Task: estimate the B3PW91 result for antiperovskite Sc3PbB (at 6 GPa).
Answer: computed E_gap 0.0 eV

Task: estimate the PBE0@PBE result for Cs3BrI2 (space group C2/m) (at 1.5 GPa).
Answer: computed E_gap 5.7 eV

Task: estimate the AM05 result for ordered InP0.5As0.5 (space group P-4m2) (remark: doubtful: the gap is so narrow that the bands may be crossed or inverted).
Answer: computed E_gap 0.1 eV

Q: What does GW (G0W0@PBE) give for Al2PAs (space group Pmn21) (+1.6% biaxial strain in the (001) plane)?
A: The computed E_gap is 2.3 eV.

Measurements on InP (P63mc) find a band gap of 1.42 eV (nanostructure, 300 K, photoluminescence).
Task: estimate the rev-vdW-DF2 result for wurtzite indium(III) phosphide.
Answer: computed E_gap 0.4 eV

Q: What does HSE06@PBE give for AgBiO2 (space group Pmc2_1) (+2% biaxial strain in the (001) plane) (remark: doubtful: the k-points may have missed a band edge, or a crossing of bands)?
A: The computed E_gap is 1.8 eV.

Task: estimate the GW (G0W0@PBE) result for cubic perovskite CsCaF3 (space group Pm-3m) (+2% biaxial strain in the (001) plane).
Answer: computed E_gap 10.3 eV

Q: What does RPBE give for Ba2FeNbO6 (space group P4/mmm) (P4/mmm order with 67% unlike pairs)?
A: The computed E_gap is 0.0 eV.

Experiment gives NbNO (P21/c) an optical gap of 2.1 eV (at an unstated temperature, on a film).
Task: estimate the GW (G0W0@PBE) result for NbNO (space group I4_1md) (+3% biaxial strain in the (001) plane).
Answer: computed E_gap 1.6 eV

Task: estimate the r2SCAN result for BaSr2Zr3O9 (space group P-3m1).
Answer: computed E_gap 3.8 eV

Q: What does HSEsol give for KAgIn2Se4 (space group I-4)?
A: The computed E_gap is 1.3 eV.

Q: What does HSEsol give for Y2GeSiO7 (space group Cm)?
A: The computed E_gap is 6.2 eV.